Computed values

When YLF (lithium yttrium tetrafluoride) is calculated with BEEF-vdW, the a-axis length is 5.252 angstrom and the cell parameter along the c axis is 10.926 angstrom. In experiments on LiYF4 (I41/a), a = 5.175, c = 10.74 Å (scheelite type).

We ran optB88-vdW on Co2FeGa (Fm-3m) and found that its a-axis length is 5.710 angstrom. When Co2FeGa (Fm-3m) is measured, a = 5.737 Å (L2_1).

When Cs2SnP2Se6 (P21/c) is calculated with RPBE (remark: it relaxed far from the starting structure), the a-axis length is 10.923 angstrom, the unit-cell edge length b is 14.214 angstrom, the cell parameter along the c axis is 11.715 angstrom and the β is 95.57 deg.

When Heusler Ni2VSn (Fm-3m) is calculated with AM05, the a-axis length is 5.961 angstrom. Experimentally, Ni2VSn (Fm-3m) has a = 6.035 Å (diffraction).

We ran PBE on Ru2Si3 (Pbcn) and found that its a-axis length is 11.130 angstrom, its unit-cell edge length b is 9.003 angstrom and its cell parameter along the c axis is 5.567 angstrom. In experiments on it, a = 10.991, b = 8.905, c = 5.495 Å (diffraction, on the paper's own axes).

When tetragonal LaOCl (P4/nmm) is calculated with revPBE, the a-axis length is 4.159 angstrom and the cell parameter along the c axis is 7.134 angstrom. In the lab, it shows a = 4.12, c = 6.882 Å (298 K, X-ray powder diffraction).

We ran AM05 on OsGe2 (C2/m) and found that its a-axis length is 8.984 angstrom, its unit-cell edge length b is 3.078 angstrom, its cell parameter along the c axis is 7.649 angstrom and its β is 119.11 deg.

We ran PBE on olivine-type Cd2GeO4 (Pnma) and found that its a-axis length is 11.382 angstrom, its unit-cell edge length b is 6.675 angstrom and its cell parameter along the c axis is 5.277 angstrom. In experiments on it, a = 11.12, b = 6.57, c = 5.19 Å (diffraction, on the paper's own axes).

We ran HSE06 on In (indium metal) (I4/mmm) and found that its a-axis length is 3.313 angstrom and its cell parameter along the c axis is 4.852 angstrom. Experiment gives it a = 4.594 Å (face-centred tetragonal, face-centred tetragonal cell).

When orthorhombic iridium monosilicide is calculated with rev-vdW-DF2, the a-axis length is 5.558 angstrom, the unit-cell edge length b is 3.281 angstrom and the cell parameter along the c axis is 6.273 angstrom. Experiment gives it a = 5.558, b = 3.211, c = 6.273 Å (diffraction, on the paper's own axes).

We ran revPBE on sinoite (disilicon dinitride oxide) and found that its a-axis length is 9.001 angstrom, its unit-cell edge length b is 5.573 angstrom and its cell parameter along the c axis is 4.919 angstrom. In the lab, it shows a = 8.872, b = 5.492, c = 4.849 Å (diffraction, on the paper's own axes).

We ran LAK on NaYTe4O10 (P42/nbc) and found that its a-axis length is 9.000 angstrom and its cell parameter along the c axis is 13.649 angstrom. Experimentally, it has a = 8.934, c = 13.485 Å (298 K, diffraction).